At the PBE+D3(BJ) level, Ga₂K₂S₃Se (No. 156) shows a mean atomic volume of 25.3 Å³/atom.
According to GGA-PBE, the La-Ag-Cu-Al compound La₂Ag₃Cu₃Al₄ (No. 38) (uniaxial strain ε = -1.6% along [010]) has a mean atomic volume of 18.8 Å³/atom.
At the PET-OMat-S (machine-learned potential) level, SbFe3O6 (R3) shows a mean atomic volume of 11.5 Å³/atom.
According to PET-OMat-S (machine-learned potential), cubic perovskite CsCdF3 (Pm-3m) has a mean atomic volume of 19.0 Å³/atom.
According to GGA-PBEsol, the Ru-Rh-Al compound Ru₂RhAl (No. 10) (5 GPa) has a mean atomic volume of 13.2 Å³/atom.
At the PET-OMAD-S (machine-learned potential) level, cubic InN shows a mean atomic volume of 15.5 Å³/atom. Measurements on InN (P63mc) find a volume of 15.39 Å³/atom (diffraction).
According to DFT-LDA, rutile IrO₂ (-2.25% (001) biaxial strain) has a mean atomic volume of 9.9 Å³/atom. In experiments on unstrained IrO2 (P42/mnm), the volume is 10.68 Å³/atom (diffraction).
At the GFN1-xTB (tight binding) level, InGaAl4P6 (C222) (+0.75% uniaxial strain along [010]) shows a mean atomic volume of 22.4 Å³/atom.
According to GGA-PBE, Ag has a mean atomic volume of 17.8 Å³/atom. Experiment gives it a volume of 17.05 Å³/atom (293 K, diffraction).
According to MACE-MPA-0 (machine-learned potential), Pb₂SbTaO₆ (No. 123) has a mean atomic volume of 14.8 Å³/atom.
According to DFT-LDA, Cu has a mean atomic volume of 11.1 Å³/atom. In experiments on Cu (Fm-3m), the volume is 11.60 Å³/atom (diffraction).
At the DFT-LDA level, Ir shows a mean atomic volume of 13.8 Å³/atom. Experiment gives it a volume of 14.15 Å³/atom (diffraction).